Simulation summary

crystal, space group, case, functional, remark, result, expt.
AlGa5N6, P-6m2, -, DFT-LDA, -, volume 13 Å³ per atom, -
Hf3Ge3N8, R-3m, -, MACE-MPA-0 (machine-learned potential), -, elastic constant C44 85.17 GPa; Poisson's ratio (Hill average) 0.276; longitudinal speed of sound in a polycrystal 6.441 km/s; transverse speed of sound in a polycrystal 3.584 km/s; elastic Debye temperature 520.9 K, -
SnGeSi, Imm2, "+3% uniaxial strain along [100], other dimensions held", GGA-PBE, doubtful, density of states within about 0.2 eV of the Fermi level 0.076 states/eV per atom, -
BAl2N3, Immm, -, GGA-PBEsol, -, density 4.003 g/cm³; mean distance to the nearest neighbour 1.865 Å; lattice constant a 2.708 Å; lattice constant b 4.003 Å; lattice constant c 8.174 Å; mean distance from the B site to its 6 nearest neighbours 1.887 Å, -
antifluorite potassium selenide, Fm-3m, -, GGA-PBE, -, density 2.241 g/cm³; mean distance to the nearest neighbour 3.357 Å; lattice constant a 7.752 Å; mean distance from the Se site to its 8 nearest neighbours 3.357 Å, "density 2.29 g/cm³ (cubic, 298 K), a = 7.675 Å (C1)"
Ga5YN6, P3m1, -, DFT-LDA, -, hole mass (harmonic mean over directions) 0.620 m_e, -
HfPtSi, F-43m, -, PET-OMat-S+D3(BJ) (machine-learned potential), -, longitudinal speed of sound in a polycrystal 4.662 km/s; transverse speed of sound in a polycrystal 2.447 km/s; elastic Debye temperature 308.9 K, -
Al4PAs2Sb, Pm, "[001] axis strained by +2.4%, remaining dimensions unchanged", GGA-PBEsol, -, mean electron mass 0.22 electron masses, -
InCrV2O8, C2/m, -, GGA-PBEsol, -, volume 12 Å³ per atom, -
NiCu2Zn, P4/mmm, -, PW91, -, volume 12 Å³ per atom, volume 12.01 Å³/atom (diffraction)
CaAu5, F-43m, ε_biax = -2% in the (111) plane, GGA-PBEsol, -, volume 19 Å³ per atom, -
CdMnO2, R-3m, -, r2SCAN meta-GGA, doubtful, density of states within about 0.2 eV of the Fermi level 0.071 states/eV per atom; spin polarisation near the Fermi level 87.44 %, -
gallium niobate, Pmc21, "+2.25% shear, axes [100] and [010]", HSE06@PBE, -, computed smallest direct gap 4.362 eV, -
Na6ZnTl2, C2/m, -, PET-MAD-S 1.6 (machine-learned potential), doubtful; without LO-TO splitting, top optical phonon 199 cm⁻¹, -
4H-Ag, P63/mmc, started as P63/mmc, DFT-LDA, -, density of states within about 0.2 eV of the Fermi level 0.268 states/eV per atom; shear modulus (Hill average) 37.72 GPa; Young's modulus (Hill average) 103.4 GPa; Poisson's ratio (Hill average) 0.371; longitudinal speed of sound in a polycrystal 4.095 km/s; transverse speed of sound in a polycrystal 1.855 km/s, "Ag (Fm-3m): shear modulus 27 GPa, Young's modulus 82.7 GPa (293 K, isotropic aggregate), Poisson's ratio 0.367 (isotropic), longitudinal speed of sound 3.65 km/s (polycrystal, 295 K), transverse speed of sound 1.59 km/s (293 K, isotropic solid)"
chlorargyrite (silver chloride), -, under uniaxial strain of +1.6% in the [001] direction, GGA-PBE, -, lowest optical phonon at the zone centre (negative if imaginary) 71.63 cm⁻¹; mean electronic relative permittivity 4.933; long-wavelength refractive index (mean over directions) 2.221; birefringence (extraordinary less ordinary index) -0.038, "unstrained AgCl (Fm-3m): electronic permittivity 4; unstrained AgCl (face centered cubic, Fm-3m): refractive index 2.07 (at 600 nm)"
indium(III) telluride, -, "two-dimensional structure, biaxially strained in plane by +2.25%", revPBE, -, computed band gap 0.0 eV, -
KBaI3, P4/mbm, -, r2SCAN meta-GGA, doubtful, hole mass (harmonic mean over directions) 1.416 m_e, -
SrMg2, Fd-3m, -, GGA-PBE, -, computed band gap 0.0 eV, -
rock-salt zinc telluride, Fm-3m, -, RPBE+U, -, density of states within about 0.2 eV of the Fermi level 0.476 states/eV per atom; mean Fermi velocity 6.581 10⁵ m/s, -
Pb6C5Ge, P31m, -, r2SCAN meta-GGA, -, energy of formation 1.2 eV per atom, -
Cu2PbO2, C2/c, -, revPBE, -, volume 16 Å³ per atom, volume 15.08 Å³/atom (diffraction)
TiHf, Pmm2, -, r2SCAN meta-GGA, -, density of states within about 0.2 eV of the Fermi level 0.783 states/eV per atom, -
Ba2TiSnO6, P4/mmm, ε_biax = +0.5% in the (001) plane, GGA-PBE, -, mean electron mass 0.29 electron masses, -
Al3PAs2, I-4m2, under uniaxial strain of +3.6% in the [001] direction, GGA-PBEsol, -, computed smallest direct gap 1.772 eV, -
Li2AuZnCd4, R3m, -, GGA-PBEsol, -, density of states within about 0.2 eV of the Fermi level 0.251 states/eV per atom, -
HgZn2STe2, P3m1, -, r2SCAN meta-GGA, -, bulk modulus 50 GPa, -
ScCuF4, R-3m, -, PET-MAD-S 1.6+D3(BJ) (machine-learned potential), without LO-TO splitting, top optical phonon 483 cm⁻¹, -
PbMgSeTe, R3m, lattice fixed to that of PbCdSeTe, PET-OMat-S (machine-learned potential), -, lowest optical phonon at the zone centre (negative if imaginary) 47.99 cm⁻¹, -
CdPtAs2, R3m, lattice fixed to that of MgPtAs2, PW91, -, density of states within about 0.2 eV of the Fermi level 0.599 states/eV per atom; mean Fermi velocity 5.476 10⁵ m/s, -
SnPb3Se4, Pm-3m, -, GGA-PBEsol, without LO-TO splitting, top optical phonon 97 cm⁻¹, -
cadmium tin arsenide, P-4m2, -, DFT-LDA, -, elastic Debye temperature 225.7 K, CdSnAs2 (I-42d): Debye temperature 234.4 K (T to 0 K)